Calculated properties

Calculations on hexagonal titanium ruthenium carbide Ti2RuC in P63/mmc with DFT (PBEsol) yield an average volume per atom of 12.3 Å³/atom.

With DFT (PBEsol), we obtain for Ti3AlB in Pm-3m an average volume per atom of 15.1 Å³/atom.

Calculations on orthorhombic ordered Ge0.25Si0.75 in Fmm2 with DFT (PBE) yield an average volume per atom of 22.5 Å³/atom.

Calculations on CuAu-ordered GaP0.5As0.5 in P-4m2 ((001)-plane biaxial strain: +1.5%) with DFT (PBEsol) yield an average volume per atom of 21.7 Å³/atom.

With PET-MAD-S 1.6 (machine-learned potential), we obtain for delta-AuSn in P63/mmc (-0.8% biaxial strain in the (11-20) plane) an average volume per atom of 22.8 Å³/atom. As measured, unstrained AuSn (P63/mmc) has a volume of 22.35 Å³/atom (diffraction).

Calculations on Cs2AgBiBr6 in Fm-3m (at 6 GPa) with vdW-DF2 yield an average volume per atom of 33.3 Å³/atom.

Calculations on rhombohedral magnesium nickel phosphide Mg2Ni3P in R-3m with SevenNet-0 (machine-learned potential) yield an average volume per atom of 12.9 Å³/atom.

Calculations on tetragonal ordered Sc0.5Al0.5N in P-4m2 with DFT (PBEsol) yield an average volume per atom of 12.3 Å³/atom.